BaPdAs2 (space group No. 51)
functional: r2SCAN+rVV10
calculated band gap Eg: 0.00 eV

SrNiZnSi (space group No. 63)
functional: r2SCAN
total solar absorptance of a smooth, flat surface: 36 %
plasmonic quality factor −ε1/ε2 at 633 nm: 0.55
optical reflectivity at a wavelength of 633 nm: 60 %
visible light transmission (VLT) at 10 nm film thickness: 44 %
polarization contrast in reflectance at 633 nm: 18 points
mean imaginary relative permittivity ε″ due to interband transitions in the 800–2500 nm range: 25.4

MoP2Se2 (space group P63/mmc)
functional: r2SCAN+D4, averaged at 300 K
mean hole effective mass mh*: 0.92 m_0

PbO (space group P213)
functional: DD-r2SCANH with spin-orbit coupling
difference between the lowest direct and fundamental band gaps (E_dir − Eg) in DD-r2SCANH: 0.02 eV

As2Te2S (space group No. 166)
functional: r2SCAN+D4
min. optical phonon freq. (Γ point): 47 cm^-1
maximum phonon frequency ω_max at Γ (with NAC): 256 cm^-1

VSbO4 (space group No. 15), gap: G0W0
functional: the Bethe-Salpeter equation (on r2SCAN's bands, from G0W0's gap)
calculated E_opt (lowest bright exciton, QP gap from G0W0): 3.09 eV

CaBi (space group No. 194), ISPIN = 1
functional: r2SCAN
atomic volume: 34.3 Å³/atom

vulcanite CuTe (space group Pmmn), no spin
functional: r2SCAN+rVV10
density: 6.99 g cm⁻³
atomization energy per atom: 3.39 eV/atom
electronic DOS g(EF): 0.355 per eV per atom
observed: CuTe (Pmmn): cohesive energy 578 kJ/mol (heats of formation); CuTe (orthorhombic, Pmmn): density 7.09 g/cm³ (298 K)

CeCl2F6 (space group No. 71)
functional: r2SCAN+rVV10
principal component of the electric field gradient at the chlorine nucleus: 80.45 10²¹ V/m²
field-gradient asymmetry (Vxx − Vyy)/Vzz at the Cl nucleus: 0.04
³⁵Cl nuclear quadrupole resonance frequency: 79.49 MHz
CQ(³⁵Cl): 158.93 MHz

CuAlP4 (space group No. 76)
functional: r2SCAN
total magnetic moment per atom: 0.00 μ_B/atom

ThAlH2 (space group No. 63)
functional: r2SCAN+rVV10
total magnetic moment per atom: 0.00 μ_B/atom

3R-LiTiS2 (space group No. 166)
functional: r2SCAN
atomic volume: 16.2 Å³/atom
observed: LiTiS2 (P-3m1): volume 16.03 Å³/atom (diffraction)

RhSbS (space group No. 198)
functional: r2SCAN
calculated smallest direct gap: 1.39 eV

SrLaAlSnO6 (space group No. 146)
functional: HSE06
calculated band gap Eg: 5.43 eV

Li4MoO5 (space group No. 2), compare: structure
functional: LDA
V_LDA: 8.30 Å³/atom
E_f (LDA): -2.415 eV/atom
observed: volume 8.91 Å³/atom (diffraction)

CaNiCu4 (space group P-6m2)
functional: phonons alone in r2SCAN, at 300 K
electronic mean free path ℓ at T = 300 K calculated with r²SCAN: 19.8 nm